Simulation summary

Compound; Space group; System; Theory; Remark; Result; lab value
tetragonal V₄Mn; #87; -; r²SCAN; -; volume 12.6 Å³/atom; -
tetragonal Ce₂Co₂TiGeH₂; #99; -; SevenNet-l3i5 (machine-learned potential); -; energy of formation -0.41 eV/atom; -
triclinic Sc₂Mo₂BC₂; #1; -; r2SCAN+SOC; doubtful: it includes the strain energy of another functional's geometry; energy of formation -0.46 eV/atom; -
anorpiment (As₂S₃); -; at p = 0.5 GPa; HSEsol; -; "onset of strong absorption (10 per μm) 3.202 eV; reflectance at 589 nm 22.74 %; refractive index at 589 nm 2.823; extinction coefficient at 589 nm 0.000; refractive index at 193 nm 2.311; extinction coefficient at 193 nm 1.990"; As2S3 (amorphous) at ambient pressure: refractive index = 2.4 (infrared)
orthorhombic Cs₂TlCl₃; #71; -; HSE; -; volume 40.4 Å³/atom; -
anti-CdI2-type Ti2O; P-3m1; -; HSE; -; "density of states within about 0.2 eV of the Fermi level 0.227 states/eV per atom; mean Fermi velocity 6.009 10⁵ m/s"; -
tetragonal Zr₃W₂; #139; [001] axis strained uniaxially by -0.8%; OFR2; -; "density of states within about 0.2 eV of the Fermi level 1.478 states/eV per atom; energy relative to the unstrained cell 0.496 meV/atom; uniaxial stress, positive in tension -0.686 GPa"; -
Rb2InGaAs2O; Cm; at 4 GPa; HSE; -; "longest distance from Rb to its first shell of neighbours 2.972 Å; change in volume -10.30 %"; -
monoclinic C₈H₆Te₂; #14; at p = 1.5 GPa; HSE06+D3; doubtful; mean electron mass 1.65 m_e; -
rhombohedral KSbTe₂; #160; -; r²SCAN; -; mean electron mass 0.16 m_e; -
FeIr2Zn; R-3m; spins parallel; GGA-PBEsol; -; "density of states within about 0.4 eV of the Fermi level 0.826 states/eV per atom; spin polarisation near the Fermi level 4.06 %; largest spin moment on one atom 2.477 μB"; -
monoclinic C₂H₆O₆; #14; -; rVV10; -; volume 8.2 Å³/atom; volume = 8.75 Å³/atom (100 K, diffraction)
cubic NbCu₃; #225; -; GGA-PBEsol; -; energy of formation 0.09 eV/atom; -
tetragonal LaYBi₂; #123; -; GGA-PBEsol; -; "density 8.148 g/cm³; mean distance to the nearest neighbour 3.200 Å; lattice constant a 4.534 Å; lattice constant c 6.401 Å; mean distance from the La site to its 6 nearest neighbours 3.204 Å"; -
GaBP2; P3m1; +1.6% biaxial strain in the (11-20) plane, other dimensions held; evGW0@r2SCAN; -; calculated smallest direct gap 1.387 eV; -
SrSi4O9; P-6c2; -; M05-2X; -; calculated smallest direct gap 9.674 eV; -
orthorhombic Ta₂Nb₃Au; #65; -; HSE; -; calculated band gap 0.00 eV; -
tetragonal LiBSe₂; #122; [001] axis strained uniaxially by -1%; MS0; -; "hole mass (harmonic mean over directions) 0.414 m_e; median energy of the optical transitions 6.759 eV; energy relative to the unstrained cell 0.227 meV/atom; uniaxial stress, positive in tension -0.422 GPa"; -
rhombohedral Ru₂Co₃Si₁₀; #166; at p = 2.5 GPa; r²SCAN; -; change in volume -1.264 %; -
rhombohedral LiHoO₂; #166; -; r²SCAN; -; largest spin moment on one atom 3.899 μB; -
orthorhombic Ca₂Fe₂Cu; #71; -; SevenNet-l3i5 (machine-learned potential); "not the ground state; doubtful: it relaxed to a cell whose proportions differ from the given one's by over 8%"; "shear modulus (Hill average) 29.91 GPa; Young's modulus (Hill average) 73.01 GPa; Poisson's ratio (Hill average) 0.221; longitudinal speed of sound in a polycrystal 4.500 km/s; transverse speed of sound in a polycrystal 2.694 km/s; elastic Debye temperature 323.8 K"; -
orthorhombic K₂CuC₂O₆; #43; at p = 3 GPa; HISS; -; net moment 0.09 μB/atom; -
ordered Sb₂S₁.₅Se₁.₅; -; two-dimensional crystal; GGA-PBEsol; doubtful; electron affinity 4.52 eV; -
Ba2Al2O5; P4/mmm; -; DD-PBE0; -; calculated smallest direct gap 3.331 eV; -
monoclinic BaYLiS₃; #11; -; evGW0@r2SCAN; -; calculated smallest direct gap 3.323 eV; -
monoclinic In₂SnBr₄; #12; -; LDA; -; calculated smallest direct gap 1.702 eV; -
triclinic C₇H₆FN₃O₄S₂; #1; +2.4% equibiaxial strain in (001), other strain components zero; B1WC; -; calculated band gap 4.69 eV; -
KAuSe; Cmcm; -; HSEsol; -; calculated smallest direct gap 2.905 eV; -
trigonal AuAgCu₆In₄; #156; -; mBEEF; -; density of states within about 0.4 eV of the Fermi level 0.224 states/eV per atom; -
rhombohedral Mo₂InC; #160; -; r²SCAN; -; calculated band gap 0.00 eV; -
rhombohedral ordered Sn₀.₅Ge₀.₅Se; #166; +3% uniaxial deformation along [112̄0], cell otherwise fixed; mBEEF; -; calculated band gap 0.00 eV; -
trigonal VSn₃S₇Se; #156; biaxial ε∥ = -2%, (0001) plane; PBEsol+DMFT; -; "largest lasting moment of a d shell in the paramagnet 1.161 μB; largest instantaneous moment of a d shell 1.985 μB; mass enhancement of the quasiparticles 2.071"; -